DFT results

Compound & Symmetry & System & observed & Method & Remark & Ionization potential [eV] \\
\hline
TiO2 (010) surface & Pnma, #62 & film 3.7 angstroms in thickness & TiO2 (anatase, I41/amd): ionisation energy = 7.3 eV (valence band maximum relative to vacuum) & hybrid DFT (HSE06) & - & 8.91 \\
NaHFCl (11-20) surface & R3m, #160 & film 10.2 angstroms in thickness & - & PBE0@PBE & - & 8.42 \\
TiBi2AlO6 & R-3 & (11-20) surface, 5.5 Å film & - & DFT-LDA & - & 3.90 \\
Sn3ZnO4 & Pmm2, #25 & 2D form, 2-layer & - & HSE06@PBE & doubtful & 5.13 \\
ordered CdS0.8Se0.2 (100) surface & Imm2, #44 & film 6.2 angstroms in thickness & - & DFT (r2SCAN) & - & 6.05 \\
Hf3Zr2S9Se & Cm, #8 & 2D form, 2-layer & - & r²SCAN+D3(BJ) & - & 6.51 \\
4H-SnS2 & P63mc & sheet, 4 layers & SnS2 (P-3m1): ionisation energy = 6.54 eV & HSE06@PBE & doubtful & 7.15 \\
CsLiS (11-20) surface & P6_3/mmc, #194 & film 6.4 angstroms in thickness & - & DFT (PBEsol) & - & 3.71 \\
Mo2SSe3 & Pmn21 & sheet, 2 layers & - & r²SCAN+rVV10 & doubtful & 5.68 \\
hexagonal Na3P (0001) surface & - & film 4.4 angstroms in thickness & - & HSE03 & - & 2.80 \\
Te5Se (100) surface & C2, #5 & film 17.6 angstroms in thickness & - & r²SCAN+rVV10 & - & 5.31 \\
SiC & P-6m2 & sheet, 2 layers & SiC (phase not stated): ionisation energy = 6.5 eV (approximate value) & rev-vdW-DF2 & doubtful & 4.93 \\
TiSiC2 (11-20) surface & P3m1, #156 & film 9.7 angstroms in thickness & - & DFT (PBEsol) & - & 4.31 \\
alpha-GeSe & Pnma, #62 & 2D form, 1-layer & GeSe (orthorhombic (GeS-type, Pnma)): ionisation energy = 5.47 eV (photoemission) & DFT-LDA & - & 4.96 \\
Sr2MgB2S6 (100) surface & C2/m, #12 & film 14.5 angstroms in thickness & - & DFT (PBE) & - & 4.02 \\
CdAs (001) surface & Pbca, #61 & film 4.1 angstroms in thickness & - & PBE+D4 & - & 4.51 \\
CuPt-ordered In2SbAs & R3m & (11-20) surface, 8.9 Å film & - & DFT (PBEsol) & - & 4.74 \\
Mg3SSe2 (11-20) surface & P3m1, #156 & film 6.2 angstroms in thickness & - & DFT (PBE) & - & 5.92 \\
AlN & F-43m & (110) surface, 12.4 Å film & AlN (P63mc): ionisation energy = 9.5 eV (air-exposed epitaxial film, unchanged after sputter and anneal, synchrotron ARUPS) & DFT (r2SCAN) & - & 5.82 \\
h-MgO & P63/mmc & (11-20) surface, 5.2 Å film & MgO (Fm-3m): ionisation energy = 6.7 eV (MIES) & DFT (PBEsol) & - & 5.38 \\
Ga2Al2P3As (010) surface & Cm, #8 & film 3.9 angstroms in thickness & - & DFT (PBE) & - & 5.80 \\
Bi3SbSeTe5 (010) surface & Cm, #8 & film 4.3 angstroms in thickness & - & PBEsol+D3 & - & 4.56 \\
In4GaP2As3 (11-20) surface & R3m, #160 & film 6.3 angstroms in thickness & - & DFT (PBEsol) & - & 5.07 \\
HfSSe & P2/m, #10 & 2D form, 4-layer & - & DFT (PBEsol) & - & 5.72 \\
wurtzite CdS (11-20) surface & P6_3mc, #186 & film 4.2 angstroms in thickness & CdS (P63mc): ionisation energy = 7.26 eV (photoemission) & HSE06@PBE & - & 6.85 \\
Mg2SnSiN4 (100) surface & I-4, #82 & film 9.4 angstroms in thickness & - & DFT (PBE) & - & 4.92 \\
In4TeS3 & - & sheet & - & DFT (PBE) & doubtful & 5.58 \\
ordered In0.5Ga0.5Se & C2/m, #12 & 2D form, 2-layer & - & PBE+D3(BJ) & - & 5.28 \\
HfMoO5 & Cm & (010) surface, 7.7 Å film & - & DFT (r2SCAN) & - & 7.31 \\
GaAl2As2P (11-20) surface & P3m1, #156 & film 5.9 angstroms in thickness & - & PBEsol+D3(BJ) & - & 5.42 \\
ordered In0.75Ga0.25Se & P2_1/m, #11 & 2D form, 2-layer & - & HSE06@PBE & - & 6.01 \\
InGa3As3Sb (010) surface & Cm, #8 & film 10.4 angstroms in thickness & - & WC & - & 4.84 \\